First-principles data

Q: What does GW (G₀W₀@PBE) give for 2H delafossite silver aluminate?
A: The calculated VBM–CBM gap is 2.8 eV.
Experiment gives AgAlO2 (Pna21) an optical gap of 2.95 eV (at an unstated temperature, on a powder).

Q: What does GLLB-SC give for wurtzite boron nitride (-1.2% uniaxial strain along [1-100])?
A: The hole effective mass mh* harmonically averaged over directions is 0.496 m_0.

Q: What does SCAN give for BaSrZrSnO6 (#216) (remark: doubtful: it includes the strain energy of another functional's geometry)?
A: The ΔEf is -3.1 eV per atom.

Q: What does PBEsol give for HfTiN (Cmmm) (-1% uniaxial strain along [010])?
A: The mean atomic volume is 13 Å³ per atom.

Task: estimate the PBE result for NbV2WSi8 (#47) (at 2 GPa).
Answer: lattice constant a 3.184 Å, lattice constant b 6.389 Å, c-axis lattice parameter 7.907 Å, theoretical density 6.229 g/cc, ⟨dNN⟩ 2.564 Å and shortest Si–neighbor distance in the first coordination shell 2.501 Å

Task: estimate the vdW-DF-C09 result for NaLaVO4 (#107) (+3.6% shear strain between [001] and [100]).
Answer: D(E) averaged from about 0.2 eV below to about 0.2 eV above EF 0.494 states/eV per atom, spin polarisation in the vicinity of the Fermi level 86.30 % and largest atomic spin magnetic moment 0.662 μ_B

Task: estimate the optB88-vdW result for diniobium nitride (#162) (on the lattice of V2N).
Answer: D(E) averaged from about 0.2 eV below to about 0.2 eV above EF 0.300 states/eV per atom

Q: What does PBEsol give for Ta3Nb (Fm-3m) (remark: without LO-TO splitting)?
A: The top zone-centre optical mode is 192 1/cm.